## tetragonal Hf₄Se in I4̄2d, #122
MACE-MPA-0 (machine-learned potential) results
min. optical phonon freq. at Γ (imag. as negative): 53.08 1/cm

## Cd3HgS2SeTe in Amm2
PET-OMat-S (machine-learned potential) results
isotropic shear modulus μ (Hill approximation): 13.60 GPa
Young's modulus (Voigt–Reuss–Hill average): 36.95 GPa
highest Γ-point phonon frequency of the simulation cell: 241.4 1/cm
E_mix (ref. Cd₄S₂SeTe and Hg₄S₂SeTe, both Amm2): 9.003 meV/atom
ν_H: 0.359
polycrystalline longitudinal sound velocity: 3.306 km/s

## Rb3Na2AuSb2 in R-3m
PBEsol results
CBM effective mass: 0.17 m_0

## rhombohedral NiIrGe₂Si₂ in R3̄m, #166, neutral Ir-site vacancy, 24-atom cell
HISS results
density of states within about 0.4 eV of the Fermi energy: 0.239 states/eV per atom

## AgAs2 in P21/c
PET-OMAD-S+D3(BJ) (machine-learned potential) results
min. optical phonon freq. at Γ (imag. as negative): 37.37 1/cm

## tetragonal CuNiSc (110) in I4mm, #107, 9.0 Å film
r2SCAN results
density of states within about 0.2 eV of the Fermi energy: 0.690 states/eV per atom

## tetragonal Al₃Co₂Rh in P4/mmm, #123
r2SCAN results
magnetic moment: 0.10 μ_B/atom

## Pb3Cd3S4Se2 in Cm, neutral Pb vacancy (site 1 of 3), 36-atom cell
HSE06 results
calculated largest eigenvalue gap in the neighborhood of the Fermi level: 1.473 eV
calculated energy of the lowest unoccupied state relative to the highest occupied state: 0.058 eV

## hexagonal Fe₃RuTa₂ (101̄0) in P6₃/mmc, #194, 12.4 Å film
HSE06 results
magnetic moment: 1.45 μ_B/atom

## rhombohedral AgV₃S₆ (112̄0) in R3̄, #148, 5.5 Å film
HSE06 results
remark: doubtful: it includes the strain energy of another functional's geometry
surface energy: 0.18 J/m2

## tetragonal Ni₄PdPt₃ (110) in P4mm, #99, 9.5 Å film
r2SCAN results
surface energy: 2.15 J/m2

## triclinic CuBaP₂O₇ in P1̄, #2
r2SCAN results
unit-cell parameter a: 5.225 angstrom
b: 7.428 angstrom
c-axis lattice parameter: 7.598 angstrom

## trigonal ordered MoS₀.₂₅Se₁.₂₅Te₀.₅ in P3m1, #156, neutral Te-site vacancy (site 2 of 2), 36-atom cell, from the pure elements
r2SCAN+D3(BJ) results
formation enthalpy: 2.22 eV

## MnO in P-62m
HSE06 results
largest on-site spin moment: 4.477 Bohr magnetons
lab value: MnO (Fm-3m): ordered moment 4.61 μB (for Mn, at 2 K, by neutron diffraction, on a powder)

## orthorhombic Cu₄Ni₃Co in Fmm2, #42
PET-OMat-S (machine-learned potential) results
isotropic shear modulus μ (Hill approximation): 60.95 GPa
Young's modulus (Voigt–Reuss–Hill average): 163.5 GPa
highest Γ-point phonon frequency of the simulation cell: 276.5 1/cm
E_mix (ref. NiCu and CoCu, both Pmma): 19.03 meV/atom
ν_H: 0.341
polycrystalline longitudinal sound velocity: 5.305 km/s

## WTaAs3 in C2/m
PBEsol results
density of states within about 0.2 eV of the Fermi energy: 0.420 states/eV per atom

## tetragonal W₃Ta₅ (110) in P4/mmm, #123, 11.4 Å film
optB88-vdW results
remark: doubtful: it includes the strain energy of another functional's geometry
surface energy: 2.96 J/m2

## orthorhombic Ga₆Fe₆Hf in Immm, #71, neutral Fe-site vacancy (site 2 of 2), 26-atom cell
r2SCAN results
density of states within about 0.4 eV of the Fermi energy: 0.510 states/eV per atom
degree of spin polarisation around E_F: -12.21 %
net spin magnetisation per cell: 25.4 Bohr magnetons
largest on-site spin moment: 2.658 Bohr magnetons

## rhombohedral Ga₄BP₄Sb (112̄0) in R3m, #160, 7.6 Å film
GAM results
E_vac − E_CBM: 4.21 eV

## Sr2Zn3Al4Si in P-4m2
r2SCAN+D3(BJ)-ATM results
density of states within about 0.4 eV of the Fermi energy: 0.297 states/eV per atom

## triclinic Mo₂W₂Ta₃ in P1̄, #2
rev-vdW-DF2 results
calculated band gap: 0.00 eV

## CaMnFeGe2 in I-4m2, (100) surface, 3.9 Å film
HSE12s results
remark: doubtful
work function: 3.80 eV

## hexagonal Al₃TiHf₂ (101̄0) in P6₃/mmc, #194, 4.6 Å film
HSE06 results
calculated band gap: 0.00 eV

## rhombohedral Hf₃Ti₂C₃N₂ in R3m, #160, neutral H interstitial, 40-atom cell
PBEsol results
density of states within about 0.4 eV of the Fermi energy: 0.258 states/eV per atom

## monoclinic ordered TiSnS₀.₅Se₃.₅ in Cm, #8, 2D sheet, 2 layers
LDA results
density of states within about 0.2 eV of the Fermi energy: 0.256 states/eV per atom

## gamma-trisilicon tetranitride in Fd3̄m, #227, Pd at the Si position (6-fold site), 16.7% Pd
SOGGA results
calculated largest eigenvalue gap in the neighborhood of the Fermi level: 1.414 eV
calculated energy of the lowest unoccupied state relative to the highest occupied state: 1.414 eV
lab value: undoped Si3N4 (γ, spinel, Fd-3m): band gap 5.05 eV (direct)

## Y2PbTe4 in C2/m
PBEsol results
CBM effective mass: 0.27 m_0

## tetragonal aluminium (Al) in I4/mmm, #139, substitutional Ir, 6.25% Ir
v2-sregTM results
density of states within about 0.4 eV of the Fermi energy: 0.403 states/eV per atom

## rhombohedral RuLa₂SrO₆ in R3̄, #148
HSE06 results
calculated largest eigenvalue gap in the neighborhood of the Fermi level: 2.143 eV
calculated energy of the lowest unoccupied state relative to the highest occupied state: 2.143 eV
largest on-site spin moment: 1.397 Bohr magnetons

## monoclinic Tl₃SeF (100) in P2₁/m, #11, 15.2 Å film
PBEsol results
E_vac − E_CBM: 3.21 eV

## orthorhombic VTiW₂O₈ in Pmm2, #25, neutral O-site vacancy (next to 1 V and 2 W), 24-atom cell
HSE06 results
net spin magnetisation per cell: 6 Bohr magnetons
largest on-site spin moment: 1.507 Bohr magnetons

## monoclinic BiAlCa₂O₆ in P2₁/c, #14
r2SCAN results
CBM effective mass: 0.69 m_0